DFT results

With DFT (PBEsol), we obtain for a (100)-oriented surface of RuCuAl4 intermetallic (I422) (d_slab = 5.9 Å) a calculated VBM–CBM gap of 0.00 eV. Calculations on a substitutional Ga impurity at the Cd site (GaCd) in ordered CdSe0.75S0.25 (P-43m) (1/16 substitution) with PW91 (remark: doubtful: it includes the strain energy of another functional's geometry) yield a substitutional energy of 0.67 eV. With DFT (PBEsol), we obtain for a (001)-oriented surface of GdFeO3-type SrRuO3 (d_slab = 11.1 Å) a workfunction of 4.51 eV. When SrRuO3 (Pnma) is measured, the work function is 5.3 eV. Calculations on ZnBi intermetallic (Pbca) with PET-OMat-S (machine-learned potential) yield a volume of 28.3 Å³/atom. As measured, ZnBi (P63mc) has a volume of 33.44 Å³/atom (diffraction).